First-principles data

We ran HSE12s on K₂H₄CoTe₂O₁₀ (No. 2) and found that its calculated band gap Eg is 2.2 eV.
As measured, Au5Sn (R32) has a formation enthalpy of -34.8 kJ/mol (ζ′, hcp). We ran AM05 on Au₅Sn (No. 155) and found that its formation energy per atom is -0.1 eV/atom.
Experiment gives unstrained MnGa4 (Im-3m) a band gap of 0 eV (a metal, no gap). When MnGa4 (Im-3m) (+3% shear strain between [110] and [001]) is calculated with HISS (remark: not the ground state), the calculated band gap Eg is 0.0 eV.
When Sr₃SnGe₅P₆ (No. 8) is calculated with PET-OMat-S (machine-learned potential), the formation energy per atom is -0.4 eV/atom.
When WTi₂Al₃ (No. 38) (on the lattice of WTi2Si3) is calculated with TASK, the calculated band gap Eg is 0.0 eV.
When Sn₃Be₂Se₄Te (No. 160) (on the lattice of Cd3Be2Se4Te) is calculated with DFT (PBEsol), the density of states within about 0.2 eV of the Fermi energy is 0.310 states/eV per atom.
We ran HISS on TiAu₄ (No. 87) (+0.5% uniaxial strain along [100]) and found that its density of states within about 0.2 eV of the Fermi energy is 0.295 states/eV per atom, its E(ε) − E(0) is 0.067 meV atom⁻¹ and its tension-positive uniaxial stress is 0.376 GPa.
When BaPbO₂ (No. 123) is calculated with hybrid DFT (HSE06), the average volume per atom is 19 Å^3/atom.
When sodium titanium disulfide (No. 164) is calculated with DFT (r2SCAN), the formation energy per atom is -1.6 eV/atom.
When ordered Hg₀.₅Mg₀.₅Se (No. 36) is calculated with DFT (PBEsol), the electron band mass is 0.22 m_0.
When FeRhAg (No. 129) is calculated with MACE-MPA-0 (machine-learned potential) (remark: not the ground state; without LO-TO splitting), the highest phonon wavenumber at q = 0 (without LO–TO splitting) is 208 cm-1.
When ordered CdS₀.₂₅Se₀.₇₅ (No. 12) is calculated with MACE-MPA-0 (machine-learned potential), the formation energy per atom is -0.5 eV/atom.
When La3Au2Ga2 (C2/m) is calculated with DFT (PBEsol), the density of states within about 0.2 eV of the Fermi energy is 0.862 states/eV per atom.
We ran DFT (PBEsol) on Na₂AlF₅ (No. 71) and found that its Hill shear modulus is 30.86 GPa, its Young's modulus E in the Hill approximation is 77.91 GPa, its νH is 0.262, its longitudinal sound speed in the polycrystalline material is 5.820 km s⁻¹ and its aggregate shear-wave velocity VS is 3.303 km s⁻¹.
When La₃AgO₆ (No. 10) is calculated with vdW-DF2 (remark: doubtful), the electron band mass is 1.81 m_0.
We ran SevenNet-l3i5 (machine-learned potential) on Ca₂Ir₄GaSi₃ (No. 115) and found that its second-order elastic constant C44 is 32.92 GPa, its νH is 0.393, its longitudinal sound speed in the polycrystalline material is 4.678 km s⁻¹, its aggregate shear-wave velocity VS is 1.965 km s⁻¹ and its θD from elastic constants is 255.3 K.